First-principles data

crystal	symmetry	case	theory	remark	result	measured
Cs2KAuF6	Fm-3m, No. 225	-	MACE-MPA-0 (machine-learned potential)	without LO-TO splitting	top optical phonon 457 cm-1	-
NbRh	P2/m, No. 10	-	HSE06	-	volume 15.5 Å³/atom	NbRh (P4/mmm): volume = 15.38 Å³/atom (diffraction)
Cs3TaS2Se2	Fmm2	+2% biaxial strain in the (001) plane	PBEsol	-	energy relative to the unstrained cell 3.328 meV/atom; mean in-plane stress, positive in tension 0.680 GPa	-
Mg4AgPt3Sb4	P-43m	-	r²SCAN	-	bulk modulus 91 GPa	-
ordered ZnS0.25Se0.25Te0.5	I-42m, No. 121	-	PBEsol	-	volume 24.2 Å³/atom	-
Cs2TeN2	R-3m, No. 166	-	r²SCAN	without LO-TO splitting	top optical phonon 2361 cm-1	-
MoAlSi	Fdd2, No. 43	-	HSE06	-	bulk modulus 197 GPa	-
VMnAl2	F-43m	-1% uniaxial strain along [110]	r²SCAN	without LO-TO splitting	top optical phonon 435 cm-1	-
B1 AlN	-	-	PBEsol	-	calculated smallest direct gap 5.627 eV	AlN (F-43m): smallest direct gap = 5.93 eV (film, spectroscopic ellipsometry)
Cd3SnSeTe3	P4/mmm, No. 123	-	PBEsol	without LO-TO splitting	top optical phonon 148 cm-1	-
Ir3Pd3Ge2Si	P-6, No. 174	-	PET-OMAD-S (machine-learned potential)	-	bulk modulus 209 GPa	-
Ag2SiS3	Cc, No. 9	at a pressure of 2 GPa	r2SCANh	-	calculated smallest direct gap 2.615 eV	-
V	Im-3m, No. 229	+1.5% strain applied along the [111] axis	TASK	-	resistivity times mean free path, ρλ (along c) 3.411 10⁻¹⁶ Ω m²	-
Na2AuCuSe2	C2/m	-	DD-r2SCANH	-	calculated band gap 1.78 eV	-
ordered CaS0.5Se0.5	P4/mmm, No. 123	in the unit cell of Sr2SSe	LDA	-	calculated band gap 2.23 eV	-
LiAgSe	F-43m	-	SCAN0	-	calculated smallest direct gap 1.749 eV	-
CdHg2MnS4	Cm	-	r2SCAN+rVV10	not the ground state	largest spin moment on one atom 4.409 μB	-
Cu2ZnPbS2Se2	Fmm2, No. 42	-	optB88-vdW	-	density of states within about 0.2 eV of the Fermi level 0.391 states/eV per atom; shear modulus (Hill average) 17.82 GPa; Young's modulus (Hill average) 48.24 GPa; Poisson's ratio (Hill average) 0.354; longitudinal speed of sound in a polycrystal 3.779 km/s; transverse speed of sound in a polycrystal 1.798 km/s	-
Ti2WC2	R3m, No. 160	-	PBEsol	without LO-TO splitting	top optical phonon 690 cm-1	-
ZrCoAs	F-43m, No. 216	+1.2% equibiaxial strain in (001)	PBEsol	-	lowest optical phonon at the zone centre (negative if imaginary) 210.6 cm⁻¹; mean lattice thermal conductivity at 300 K 19.70 W/(m K); lattice thermal conductivity across the c axis at 300 K 19.43 W/(m K); lattice thermal conductivity along the c axis at 300 K 20.24 W/(m K); mean lattice thermal conductivity at 300 K with a single isotope of each element 20.31 W/(m K)	-
Ti5Ru	Cmmm, No. 65	uniaxial [100] strain of +3%, laterally clamped	PBEsol	-	lowest optical phonon at the zone centre (negative if imaginary) 106.2 cm⁻¹	-
MgGeAs2	I-42d	-	PBEsol	-	shear modulus (Hill average) 24.84 GPa; Young's modulus (Hill average) 65.09 GPa; elastic constant C11 85.75 GPa; elastic constant C12 43.83 GPa; elastic constant C13 47.70 GPa	-
CoAsS	Pmn21	-	PBEsol+DMFT	-	calculated band gap 0.00 eV	CoAsS (cobaltite, Pca21): band gap = 0.5 eV
Ta3Rh	Pm-3n, No. 223	-	MS2	-	energy of formation -0.33 eV/atom	-
ordered Hf0.75Zr0.25AuAl	Imm2, No. 44	-	HSE06	-	energy of formation -0.63 eV/atom	-
Hf2Pt2AlSb	I-42d, No. 122	-	PET-OMAD-S (machine-learned potential)	-	bulk modulus 145 GPa	-
rhombohedral BN	-	+1% strain applied along the [11-20] axis	sX-LDA	-	calculated smallest direct gap 5.843 eV	BN (hexagonal (layered), P63/mmc): smallest direct gap = 6.42 eV (film, 300 K, photocurrent excitation spectroscopy)
ordered Y2Hf0.5Zr0.5Zn3	C2/m, No. 12	-	LDA	-	density of states within about 0.4 eV of the Fermi level 0.930 states/eV per atom	-
SrCa2In3Bi6	C2/m, No. 12	-	r²SCAN	-	energy of formation -0.45 eV/atom	-
LuHfTaO6	P4_2nm, No. 102	-	r2SCAN+D3(BJ)-ATM	-	mean electron mass 1.68 m_e	-
Cs2SrPb2Se4	C2/m, No. 12	-0.5% equibiaxial strain in (001)	HSE06	-	calculated band gap 1.70 eV	-
NaLiAgSb	F-43m	-	r²SCAN	-	energy of formation -0.46 eV/atom	-